Simulation summary

| Compound | Space group | Case | Method | Remark | Result | observed |
|---|---|---|---|---|---|---|
| zinc silicon nitride | R3m | (112̄0) face, film 4.6 angstroms in thickness | GGA-PBEsol | - | mean nearest-neighbour (NN) spacing 1.742 Å; film thickness measured between the outermost atomic centers 3.604 Å; closest atom–atom distance 1.639 Å | - |
| Mo₂Te₃S | Cm | - | HSE06@PBE | - | calculated smallest valence-to-conduction band gap at the same k-point 1.368 eV | - |
| TaWS₃Te | P3m1 | Sb_Ta defect, 1 out of 4 | r2SCAN meta-GGA | - | average DOS within approximately ±0.4 eV of the Fermi level 0.266 states/eV per atom | - |
| W₂GeSi₃ | Amm2 | - | PET-MAD-S 1.6 (machine-learned potential) | - | bulk modulus B 194 GPa | - |
| TlAuP₂ | R3m | (112̄0) face, film 6.1 angstroms in thickness | r2SCAN meta-GGA | doubtful: it includes the strain energy of another functional's geometry | surface energy 0.28 J m-2 | - |
| aluminum | - | (111) surface slab, thickness ≈ 12 Å, Sn substituted for the outermost Al | GGA-PBE | - | workfunction 3.86 eV | - |
| Fe₂CoCu | Pmmm | (110) face, film 6.0 angstroms in thickness | DFT-LDA | - | workfunction 5.34 eV | - |
| orthorhombic zinc germanium nitride | Pna2₁ | - | HSE06@PBE | - | calculated band gap Eg 3.40 eV | band gap = 3.2 eV (powder, diffuse reflectance at room temperature) |
| silver subfluoride (Ag₂F) | - | (112̄0) face, film 5.9 angstroms in thickness | DFT-LDA | - | average DOS within approximately ±0.2 eV of the Fermi level 0.176 states/eV per atom | - |
| ZrTiS₂Se₂ | P3m1 | As_Se defect (next to 3 Ti), with 25% arsenic | PBE+D3(BJ) | - | unit-cell edge length a 3.543 Å; length of lattice vector c 11.44 Å; doped-site bond distance d_avg, averaged over the 3 nearest neighbours 2.638 Å; ΔV_atom/V_atom -2.327 % | - |
| TaSiC₂ | R3m | - | PET-MAD-S 1.6 (machine-learned potential) | - | volume 12.2 A^3/atom | - |
| tetraindium tritelluride | R3̄m | Sb_In defect (next to 6 Te), 1 out of 16 | r2SCAN meta-GGA | - | unit-cell edge length a 4.393 Å; length of lattice vector c 38.90 Å; doped-site bond distance d_avg, averaged over the 6 nearest neighbours 3.142 Å; ΔV_atom/V_atom 0.888 % | - |